Computed values

With LDA, we obtain for a 2D slab of monoclinic Ge$_{2}$SSe (P2$_{1}$/m) (3 layers thick) a valence band maximum below the vacuum level of 4.93 eV. Experiment gives Ge2SSe (alloy, Pnma) an ionisation energy of 5.6 eV (XPS).
Calculations on tetragonal NiCo$_{2}$Si$_{6}$ (I4/mmm) with PBE+rVV10L yield an average DOS within approximately ±0.4 eV of the Fermi level of 0.250 states/eV per atom.
With RPBE+D3, we obtain for a N$_{O}$ center in normal spinel SnZn$_{2}$O$_{4}$ (Fd$\bar{3}$m) (6.25% N substitution) a total spin moment m$_{s}$ of the cell of 1 μ_B and a maximum site-projected spin moment of 0.377 μ_B.
With GGA-PBE, we obtain for cubic BiY$_{3}$Cl$_{12}$ (Im$\bar{3}$m) (remark: doubtful: it includes the strain energy of another functional's geometry) a formation energy per atom of -1.96 eV atom⁻¹.